DFT results

Calculations on TaNbP2 (space group Pmm2, orthorhombic) with PET-OMat-S (machine-learned potential) (remark: without LO-TO splitting) yield a highest phonon wavenumber at q = 0 (without LO–TO splitting) of 381 cm⁻¹.

Calculations on Ti2NbGe6 (space group C222, orthorhombic) with PET-OMat-S (machine-learned potential) (remark: without LO-TO splitting) yield a highest phonon wavenumber at q = 0 (without LO–TO splitting) of 273 cm⁻¹.

Calculations on Ba2AlNbSe6 (space group P4/mmm) with PET-OMat-S (machine-learned potential) (remark: without LO-TO splitting) yield a highest phonon wavenumber at q = 0 (without LO–TO splitting) of 215 cm⁻¹.

Calculations on anatase (titania) with rigid-ion Morse (force field) (remark: without LO-TO splitting) yield a highest phonon wavenumber at q = 0 (without LO–TO splitting) of 776 cm⁻¹. In the lab, it shows a highest zone-centre phonon of 639 cm⁻¹ (anatase, powder, Raman).

With SCAN, we obtain for B1 aluminum nitride (remark: without LO-TO splitting) a highest phonon wavenumber at q = 0 (without LO–TO splitting) of 471 cm⁻¹. In experiments on AlN (F-43m), the highest zone-centre phonon is 646 cm⁻¹ (film, infrared spectroscopic ellipsometry).

Calculations on ZrSi5N8 (space group Pm, monoclinic) with PET-MAD-S 1.6 (machine-learned potential) (remark: without LO-TO splitting) yield a highest phonon wavenumber at q = 0 (without LO–TO splitting) of 1130 cm⁻¹.

Calculations on CdGa2SnO6 (space group P-6m2, hexagonal) with MACE-MPA-0 (machine-learned potential) (remark: without LO-TO splitting) yield a highest phonon wavenumber at q = 0 (without LO–TO splitting) of 642 cm⁻¹.

Calculations on 2H-gold with PBEsol (remark: without LO-TO splitting) yield a highest phonon wavenumber at q = 0 (without LO–TO splitting) of 146 cm⁻¹.